With TASK, we obtain for InMnNO (space group Pmc21) (on the lattice of MgInNO) a density of electronic states g(E) within roughly 0.2 eV on either side of the Fermi level of 0.068 states/eV per atom, a spin polarisation in the vicinity of the Fermi level of 80.35 % and a maximum local spin moment of 4.482 μ_B.

Calculations on PdWTiHf (space group P4mm) (on the lattice of HfTiNbPd) with PBEsol yield a density of electronic states g(E) within roughly 0.2 eV on either side of the Fermi level of 0.702 states/eV per atom, an average Fermi velocity of 3.923 10⁵ m/s, a Drude ħω_p (rms average over x, y and z) of 4.562 eV, an in-plane Drude plasma frequency of 4.937 eV, a Drude plasma energy ħω_p along the c axis of 3.698 eV and a ρ × λ (directional average) of 11.27 10⁻¹⁶ Ω m².

Calculations on Cu3Ni2Ba (space group P6/mmm) with WC yield a density of electronic states g(E) within roughly 0.2 eV on either side of the Fermi level of 0.484 states/eV per atom.

With rev-vdW-DF2, we obtain for AlAu5 (space group P-62m) a density of electronic states g(E) within roughly 0.2 eV on either side of the Fermi level of 0.299 states/eV per atom.

Calculations on GaIn2As2Sb (space group P-3m1) (+3.38% shear strain between [0001] and [1-100]) with HISS+SOC yield a density of electronic states g(E) within roughly 0.2 eV on either side of the Fermi level of 0.407 states/eV per atom.

With PBEsol, we obtain for Ga5N4P (space group R3m) a density of electronic states g(E) within roughly 0.2 eV on either side of the Fermi level of 0.058 states/eV per atom.

With OFR2, we obtain for NiSiGe (space group Pmn21) a density of electronic states g(E) within roughly 0.2 eV on either side of the Fermi level of 0.349 states/eV per atom.

With WC, we obtain for Fe2Co3Ge (space group P-3m1) (-2% uniaxial strain along [0001]) a density of electronic states g(E) within roughly 0.2 eV on either side of the Fermi level of 0.879 states/eV per atom, a spin polarisation in the vicinity of the Fermi level of -59.66 % and a maximum local spin moment of 2.770 μ_B.

With MS0, we obtain for AuPdTi (space group I4mm) (-1.5% biaxial strain in the (110) plane, other dimensions held) a density of electronic states g(E) within roughly 0.2 eV on either side of the Fermi level of 0.392 states/eV per atom, an average Fermi velocity of 4.486 10⁵ m/s, a strain energy Es of 11.24 meV/atom and a ⟨σ∥⟩ (tension positive) of -7.835 GPa.

Calculations on Hf3Pd2Zn (space group P4mm) with PBEsol yield a density of electronic states g(E) within roughly 0.2 eV on either side of the Fermi level of 0.793 states/eV per atom, a GH of 49.06 GPa, a VRH Young's modulus of 132.4 GPa, a C11 of 188.2 GPa, a C12 of 119.3 GPa and a C13 of 132.6 GPa.

In the lab, CuMnAs (tetragonal Cu2Sb type, P4/nmm) shows an ordered moment of 3.6 μB (film, for Mn, 300 K, neutron diffraction). With WC, we obtain for CuMnAs (space group P4/nmm) (-3% biaxial strain in the (001) plane) (remark: not the ground state) a density of electronic states g(E) within roughly 0.2 eV on either side of the Fermi level of 0.667 states/eV per atom, a spin polarisation in the vicinity of the Fermi level of -16.89 % and a maximum local spin moment of 2.315 μ_B.

Experimentally, unstrained Mn3Ga (D0_22, I4/mmm) has an ordered moment of 3.29 μB (for Mn, 2b site, total magnitude, tilted 21 deg from c-axis, neutron diffraction). Calculations on D022-Mn3Ga (space group I4/mmm) (+2% uniaxial strain along [001], other dimensions held) with LDA yield a density of electronic states g(E) within roughly 0.2 eV on either side of the Fermi level of 0.743 states/eV per atom, an average Fermi velocity of 2.874 10⁵ m/s, a spin polarisation in the vicinity of the Fermi level of -64.51 % and a maximum local spin moment of 3.533 μ_B.

With revTPSS, we obtain for BaLi2SbP (space group I4mm) (on the lattice of Li2BaAsP) a density of electronic states g(E) within roughly 0.2 eV on either side of the Fermi level of 0.082 states/eV per atom.

With LDA (VWN), we obtain for AlAg4 (space group Immm) a density of electronic states g(E) within roughly 0.2 eV on either side of the Fermi level of 0.253 states/eV per atom.

Calculations on Zr3Ti3Ga2P (space group P-62m) with HSE06 yield a density of electronic states g(E) within roughly 0.2 eV on either side of the Fermi level of 0.440 states/eV per atom.

Calculations on TiHfSe2Te2 (space group P3m1) with LDA yield a density of electronic states g(E) within roughly 0.2 eV on either side of the Fermi level of 0.360 states/eV per atom.